Computed values

rhombohedral lithium tin fluoride LiSnF3 (R3m) was studied in rev-vdW-DF2, where its volume per atom equals 13.5 Å^3/atom.

cubic Cr-Mn compound CrMn (Pm-3m) was studied in PBE, where its volume per atom equals 11.2 Å^3/atom.

Within r2SCAN, tetragonal silver metaborate (AgBO2) (I-42d) is found to have a volume per atom of 9.2 Å^3/atom.

orthorhombic thallium magnesium fluoride Tl2MgF6 (Imma) was studied in r2SCAN, where its volume per atom equals 17.6 Å^3/atom.

Within r2SCAN+rVV10, trigonal B2BaBe2O7Sr (P312) is found to have a volume per atom of 11.6 Å^3/atom.

WNi4Be (C2/m) was studied in r2SCAN, where its volume per atom equals 11.0 Å^3/atom.

Within r2SCAN, hexagonal Ce-In compound Ce2In (P6_3/mmc) is found to have a volume per atom of 30.3 Å^3/atom.

tetragonal Au-Cd-Al compound Au2CdAl2 (P-4m2) was studied in r2SCAN, where its volume per atom equals 23.3 Å^3/atom.

tetragonal Bi2ClO4Yb (P4/mmm) was studied in r2SCAN, where its volume per atom equals 16.5 Å^3/atom. When Bi2ClO4Yb (P4/mmm) is measured, the volume is 16.21 Å³/atom (diffraction).

Within r2SCAN, monoclinic barium rhenium oxide BaReO3 (C2/m) is found to have a volume per atom of 17.2 Å^3/atom.

tetragonal barium tantalum molybdenum oxide Ba2TaMoO6 (P4/mmm) was studied in r2SCAN, where its volume per atom equals 13.7 Å^3/atom.

rhombohedral uranium tungsten oxide UWO6 (R-3) was studied in r2SCAN, where its volume per atom equals 14.8 Å^3/atom.

BaSmCuS3 (Cmcm) was studied in HSE06, where its volume per atom equals 24.0 Å^3/atom.

orthorhombic barium gold tin selenide BaAu2SnSe4 (I222) was studied in r2SCAN+rVV10, where its volume per atom equals 28.8 Å^3/atom.

tetragonal potassium fluoride KF2 (P4/mmm) was studied in PBE, where its volume per atom equals 18.5 Å^3/atom.

SrAuCl (P4/nmm) was studied in r2SCAN+rVV10, where its volume per atom equals 27.5 Å^3/atom.